{"compound": "La2NSeF", "space_group": "C2/m", "method": "DFT-PBEsol", "calculated smallest direct gap [eV]": 2.290}
{"compound": "CsGeO6Br", "space_group": "P312", "system": "with the lattice vectors of CsGeO6I", "method": "DFT-PBEsol", "remark": "doubtful: two programs disagree under PBEsol", "calculated smallest direct gap [eV]": 1.268}
{"compound": "BP", "space_group": "P42/mnm", "method": "DFT-HSE06", "calculated smallest direct gap [eV]": 2.076, "reciprocal of the direction-averaged inverse hole effective mass [m_0]": 0.356, "experimental value": "BP (F-43m): smallest direct gap = 4.25 eV (film, photo- and electroreflectance)"}
{"compound": "Ga4AlAs2Sb3", "space_group": "Imm2", "method": "DFT-HSE06", "calculated smallest direct gap [eV]": 0.840}
{"compound": "ordered In0.2Al0.8As0.2Sb0.8", "space_group": "I-4", "system": "external pressure of 1 GPa", "method": "r2SCAN+rVV10", "calculated smallest direct gap [eV]": 1.802}
{"compound": "Al2Fe", "space_group": "Fddd", "method": "DFT-r2SCAN", "calculated smallest direct gap [eV]": 0.833}
{"compound": "C2H12N12O4", "space_group": "C2/c", "system": "external pressure of 4 GPa", "method": "HSE06+D3", "calculated smallest direct gap [eV]": 3.198}
{"compound": "Al2ZnO4 spinel", "system": "applied [001]–[110] shear of +4.5%", "method": "GW (G0W0 from r2SCAN)", "calculated smallest direct gap [eV]": 6.655}
{"compound": "Ge2HgS2Te", "space_group": "P-3m1", "system": "external pressure of 3 GPa", "method": "DFT-HSE06", "remark": "doubtful", "calculated smallest direct gap [eV]": 1.149}
{"compound": "AlZn3ScO6", "space_group": "R3m", "method": "M08-SO", "calculated smallest direct gap [eV]": 6.584}
{"compound": "Mg2Cd3S5", "space_group": "I-4m2", "method": "BLYP", "calculated smallest direct gap [eV]": 1.743}
{"compound": "URbO3Cl", "space_group": "P21/m", "system": "uniaxially strained by +3% along [100]", "method": "SG4", "calculated smallest direct gap [eV]": 1.864}
{"compound": "SrNaSb", "space_group": "P63/mmc", "system": "uniaxially strained by +1% along [1-100]", "method": "TPSSh", "calculated smallest direct gap [eV]": 0.327, "ΔE vs. the undeformed cell [meV atom⁻¹]": 0.123, "uniaxial stress σ (positive in tension) [GPa]": 0.147}
{"compound": "rocksalt CsF", "method": "GW (G0W0 from PBEsol)", "calculated smallest direct gap [eV]": 8.672}
{"compound": "PbTiAs2O8", "space_group": "C2/m", "system": "on the lattice of BaTiAs2O8", "method": "DFT-HSE06", "calculated smallest direct gap [eV]": 4.324, "median optical transition energy [eV]": 8.578}
{"compound": "C2H6Mg", "space_group": "P21/c", "method": "HSE06+D3(BJ)", "calculated smallest direct gap [eV]": 3.594, "reciprocal of the direction-averaged inverse hole effective mass [m_0]": 3.090}
{"compound": "NaKPH", "space_group": "P3m1", "method": "HSEsol", "calculated smallest direct gap [eV]": 2.080, "reciprocal of the direction-averaged inverse hole effective mass [m_0]": 0.960}
{"compound": "BaCa2ZnSnSiO8", "space_group": "P3", "method": "DFT-HSE06", "calculated smallest direct gap [eV]": 4.657}
{"compound": "NbCuO3", "space_group": "C2/m", "system": "+4.5% strain along the [100] axis, no transverse cell relaxation", "method": "DD-r2SCANH", "calculated smallest direct gap [eV]": 2.568, "experimental value": "unstrained NbCuO3 (C2/m): smallest direct gap = 2.09 eV (powder, diffuse reflectance)"}
{"compound": "ordered W0.5Mo0.5O3", "system": "atomically thin sheet, biaxial strain ε∥ = -1%", "method": "DFT (LDA)", "calculated smallest direct gap [eV]": 2.080}
{"compound": "La2SrS2F4", "space_group": "I4/mmm", "method": "DFT-PBEsol", "calculated smallest direct gap [eV]": 1.671}
{"compound": "SnMg3Si2O8", "space_group": "C2/m", "system": "+2% isotropic strain within the (100) plane", "method": "mBJ", "calculated smallest direct gap [eV]": 3.586}
{"compound": "PbCdF6", "space_group": "R-3", "system": "external pressure of 6 GPa", "method": "DFT-HSE06", "calculated smallest direct gap [eV]": 4.543}
{"compound": "La4N2O3", "space_group": "C2/m", "system": "biaxially strained by +2.4% in the (001) plane, cell otherwise fixed", "method": "DFT-PBEsol", "calculated smallest direct gap [eV]": 1.812}
{"compound": "ZrSn4S10", "space_group": "P-3m1", "method": "PBE0-1/3", "calculated smallest direct gap [eV]": 3.537}
{"compound": "Mg2CsI5", "space_group": "C2", "method": "DFT-HSE06", "calculated smallest direct gap [eV]": 4.600}
{"compound": "ordered In0.8Ga0.2P", "space_group": "I-4", "system": "with the lattice vectors of In4GaAs5", "method": "r2SCAN0", "calculated smallest direct gap [eV]": 1.749, "experimental value": "unstrained In0.8Ga0.2P (alloy, F-43m): band gap = 1.54 eV (single crystal, 300 K, direct, absorption)"}
{"compound": "Kr", "space_group": "R-3m", "method": "GW (G0W0 from HSE06)", "calculated smallest direct gap [eV]": 11.80, "median optical transition energy [eV]": 17.45, "experimental value": "Kr (solid, Fm-3m): band gap = 11.6 eV (single crystal)"}
{"compound": "C7H7IN2Te", "space_group": "P-1", "system": "at 2 GPa", "method": "r2SCAN+rVV10+SOC", "calculated smallest direct gap [eV]": 2.627}
{"compound": "ScAl3P4S12Se4", "space_group": "P1", "method": "DFT-HSE06", "calculated smallest direct gap [eV]": 2.819, "reciprocal of the direction-averaged inverse hole effective mass [m_0]": 1.774, "median optical transition energy [eV]": 7.011}
{"compound": "In2CaTe4", "space_group": "I422", "system": "-1.5% isotropic strain within the (001) plane", "method": "revTPSS", "calculated smallest direct gap [eV]": 1.103}
{"compound": "BiAt3", "space_group": "R-3", "method": "DD-r2SCANH", "calculated smallest direct gap [eV]": 2.585}